Simulation summary

Calculations on Ag2Ba3 (#148) (+1% [11-20] uniaxial strain) with PBEsol yield a volume of 39.1 Å³/atom.

Calculations on HfIrO8Ru2 (#10) with PBE (remark: doubtful: it includes the strain energy of another functional's geometry) yield a formation energy of -1.50 eV/atom.

With PBEsol, we obtain for Mn3GaN (P4/mmm) (-3% biaxial strain in the (001) plane) (remark: not the ground state) a lattice constant a of 3.633 Å, a lattice constant c of 3.786 Å, a density of 8.260 g/cm³, a mean distance to the nearest neighbour of 1.982 Å, a shortest distance from Ga to its first shell of neighbours of 2.569 Å and a longest distance from Ga to its first shell of neighbours of 2.624 Å.

Calculations on ordered Ta0.75Nb0.25Ru (#139) (under an applied pressure of 16 GPa) with SevenNet-l3i5 (machine-learned potential) yield a volume of 15.2 Å³/atom.

With PBEsol, we obtain for ordered Cd0.25Mg0.75S0.875Se0.125 (#8) a volume of 23.5 Å³/atom.

With PBEsol, we obtain for CrMoN5W3 (#156) (+1% [0001] uniaxial strain) a lattice constant a of 2.816 Å, a lattice constant c of 14.16 Å, a density of 13.14 g/cm³, a mean distance to the nearest neighbour of 2.138 Å, a shortest distance from W to its first shell of neighbours of 2.135 Å and a longest distance from W to its first shell of neighbours of 2.208 Å.

Calculations on tetragonal O3PbTi (+0.8% [001] uniaxial strain) with PBE yield a lowest optical phonon at the zone centre (negative if imaginary) of 94.31 cm⁻¹, a mean electronic relative permittivity of 6.109, a long-wavelength refractive index (mean over directions) of 2.471 and a birefringence (extraordinary less ordinary index) of -0.061. Experimentally, unstrained O3PbTi (P4mm) has an electronic permittivity of 7 (300 K). Experimentally, unstrained O3PbTi (tetragonal, P4mm) has a refractive index of 2.75 (at 589 nm).

With PBE, we obtain for NbO6Zr2 (#71) (-2.4% biaxial strain parallel to (001), zero out-of-plane strain) a mean distance to the nearest neighbour of 2.148 Å, a shortest distance from O to its first shell of neighbours of 2.132 Å and a longest distance from O to its first shell of neighbours of 2.521 Å.

Calculations on a sheet of ZrPtS4 (+1.6% uniaxial strain along a shortest lattice vector) with PBEsol yield an ionization potential of 6.10 eV.

With PBE, we obtain for N6Sc5Zr (#12) a volume of 11.6 Å³/atom.

Calculations on dhcp Al (#194) with LDA yield a lowest optical phonon at the zone centre (negative if imaginary) of 81.77 cm⁻¹.

Calculations on Cd2N2Zn (#139) with MACE-MPA-0 (machine-learned potential) yield an elastic constant C44 of 12.74 GPa.

Calculations on W2S3Te (Imm2) with r2SCAN+rVV10 yield a calculated smallest direct gap of 0.818 eV.

Calculations on rock-salt NZr with WC yield an elastic constant C44 of 118.3 GPa, a Poisson's ratio (Hill average) of 0.252, a longitudinal speed of sound in a polycrystal of 8.022 km/s, a transverse speed of sound in a polycrystal of 4.619 km/s and an elastic Debye temperature of 668.4 K. When it is measured, the C44 is 138 GPa (295 K, neutron scattering), the Poisson's ratio is 0.25 and the Debye temperature is 515 K (B1, calorimetric, computed per mole of metal atoms, not per mole of all atoms, low-temperature specific heat).

With r2SCAN, we obtain for CoHO2 (#31) (constrained to the HFeO2 lattice) a calculated smallest direct gap of 0.752 eV.

Calculations on Cl6K2PbSn (#123) with WC yield a calculated band gap of 1.13 eV.